Simulation summary

## Sr2MnFeO6 in P4/mmm, +2.25% shear strain between [110] and [001]
HSEsol results
calculated band gap: 0.00 eV

## Ba2AlTaO6 in Fm-3m, No. 225
PBE0@PBE results
calculated band gap: 6.19 eV

## Ga2PAs in P3m1, +0.8% biaxial strain in the (0001) plane
GW (G0W0 from PBE) results
calculated band gap: 1.26 eV
lab value: unstrained Ga2PAs (alloy, F-43m): band gap = 2.0 eV (300 K)

## LiTlSn2As4 in I-4, No. 82, P = 3 GPa
PBE0@PBE results
calculated band gap: 1.19 eV

## CdZn5SeTe5 in P3m1
HSE06@PBE results
calculated band gap: 1.21 eV

## WMoSe3Te, two-dimensional crystal, +1.5% uniaxial strain along the shortest lattice vector, other dimensions fixed
HSE06@PBE results
calculated band gap: 1.86 eV

## BaScGeH in P-6m2
HSE06 results
remark: doubtful: the gap is so narrow that the bands may be crossed or inverted
calculated band gap: 0.13 eV

## ordered Hf0.5Zr0.5Se2, two-dimensional crystal
LDA results
calculated band gap: 0.24 eV